orthorhombic VGeSi in Fdd2, ε_[100] = +1.5%, uniaxial by r²SCAN => volume 13.6 Å^3/atom
orthorhombic NbY3O7 in Cmmm, at a pressure of 20 GPa by PBE => volume 12.2 Å^3/atom
orthorhombic In2TaScAs2 in F222 by PBEsol => volume 18.9 Å^3/atom
NiAs-type NiS, under biaxial strain of +2% in the (0001) plane by RPBE => volume 13.9 Å^3/atom; vs lab value: unstrained NiS (P63/mmc): volume = 13.60 Å³/atom (diffraction)
rhombohedral GaBP2 in R3m by PBE+D3 => volume 15.9 Å^3/atom
orthorhombic Al2MoTi in Amm2 by EAM (force field) => volume 17.3 Å^3/atom
Ta3NbO10 in Amm2 by PET-MAD-S 1.6 (machine-learned potential) => volume 17.2 Å^3/atom
trigonal NiFeMn in P3m1, ε_[0001] = -2.25%, uniaxial by PET-OMat-S (machine-learned potential) => volume 10.5 Å^3/atom
orthorhombic Cu7Ni in Cmmm by GFN1-xTB (tight binding) => volume 13.7 Å^3/atom
rhombohedral TiSnPb2O6 in R3m by PET-OMat-S (machine-learned potential) => volume 13.5 Å^3/atom
monoclinic InScY6N8 in C2/m, ε_[001] = +1.2%, uniaxial by LDA => volume 13.5 Å^3/atom
tetragonal HfZrN2 in P4/mmm by PBEsol => volume 11.6 Å^3/atom
La3FeAl2O9 in P4/mmm by PBEsol => volume 10.9 Å^3/atom
monoclinic HfGe2SiO8 in C2/m by LDA => volume 9.5 Å^3/atom
rhombohedral NbSeTe in R3m by LDA => volume 23.1 Å^3/atom
tetragonal Ni2YB2C in I4/mmm by PBEsol => volume 10.6 Å^3/atom
GeSnO2 in P21/m by PBEsol => volume 15.6 Å^3/atom
tetragonal TaLaCa2N4 in I-4m2 by PBEsol => volume 14.1 Å^3/atom
Cu2CoSn in Fm-3m, at 2 GPa by r²SCAN (remark: doubtful: the run may have ended in a false, metastable or unconverged electronic or spin state) => volume 13.5 Å^3/atom
tetragonal MnCuSb in I-4m2 by MACE-MPA-0 (machine-learned potential) => volume 19.0 Å^3/atom
rhombohedral BiSb3Te6 in R3m, under biaxial strain of -4.5% in the (0001) plane by CHGNet 0.3.0+D3(BJ) (machine-learned potential) => volume 31.4 Å^3/atom
monoclinic Pd2Se3S in Pc, at a pressure of 3 GPa by rev-vdW-DF2 => volume 18.9 Å^3/atom
TaN in P63/mmc, -4.5% biaxial strain in the (0001) plane by PBEsol => volume 9.9 Å^3/atom; vs lab value: unstrained TaN (P63/mmc): volume = 9.89 Å³/atom (diffraction)
trigonal AlGa3As4 in P3m1 by PET-OMAD-S+D3(BJ) (machine-learned potential) => volume 22.1 Å^3/atom